Computed values

1. tetragonal CGe3 [P-4m2, #115], Al substitutional on C, 1 in 8: PET-OMat-S (machine-learned potential) substitutional energy -0.6 eV
2. Ni [Fm-3m]: DFT (PBEsol) average volume per atom 10 Å³ per atom [experiment: volume 10.94 Å³/atom (293 K, diffraction)]
3. trigonal AsPSnZn [P3m1, #156], neutral antisite Sn on the As sublattice, 36-atom cell: DFT (PBEsol) calculated occupied-unoccupied gap 0.000 eV
4. M'-YTaO4 [P2/c]: DFT (PBE) average volume per atom 13 Å³ per atom [experiment: volume 12.25 Å³/atom (diffraction)]
5. (11-20) trigonal ordered AlP0.5As0.5 surface [P3m1, #156], 15.7 Å film: DFT (PBE) electron affinity 3.8 eV
6. trigonal AgAlTe2 [P3m1, #156]: PET-MAD-S 1.6 (machine-learned potential) compression modulus 43 GPa
7. trigonal ordered MoS1.5Se0.5 [P3m1, #156], neutral vacant S site (site 2 of 3), 24-atom cell, from the pure elements: SCAN (remark: doubtful: it includes the strain energy of another functional's geometry) formation energy E_f 3.1 eV
8. (11-20) rhombohedral ordered Na0.5K0.5Cl surface [R-3m, #166], 10.6 Å film: DFT (PBE) ionization potential (IP) 5.9 eV
9. trigonal Co3Ge2SiTi3 [P3, #143]: rSCAN DOS near EF (about ±0.4 eV) 0.696 states/eV per atom
10. (11-20) rhombohedral MgN2Ru surface [R3m, #160], 9.8 Å film: DFT (PBE) electron affinity 3.7 eV
11. orthorhombic I2SSb2Se [Pmc21, #26], 2D form, 2 layers: PBE+D3(BJ) electron affinity 4.6 eV
12. (010) orthorhombic CoNi3Pd2 surface [Amm2, #38], 7.5 Å film: EAM (force field) specific surface energy 1.7 J m-2
13. PdPtS2Se2, 2D form: r2SCAN meta-GGA lattice constant a 5.563 Å, lattice constant b 5.696 Å, average nearest-neighbor distance ⟨dNN⟩ 2.283 Å, vertical height h between the lowest and highest atoms 1.394 Å, average distance between S and its 3 nearest neighbours 2.303 Å
14. trigonal S4Se4Sn3Ti [P3m1, #156], Al substitutional on Sn (next to 6 Se), 1 in 9: PBE+D3(BJ) lattice constant a 3.656 Å, c lattice constant 23.36 Å, average nearest-neighbor distance at the 6-coordinate dopant site 2.560 Å, change in cell volume per atom -2.333 %
15. (010) monoclinic AgInSn surface [Cm, #8], 10.6 Å film: DFT (PBEsol) (remark: doubtful: it includes the strain energy of another functional's geometry) specific surface energy 0.7 J m-2
16. WS2 [P63/mmc], sheet, 1 layer: HSEsol calculated band gap 2.4 eV [experiment: WS2 (single layer 1H, P63/mmc): band gap 2.4 eV (monolayer, film)]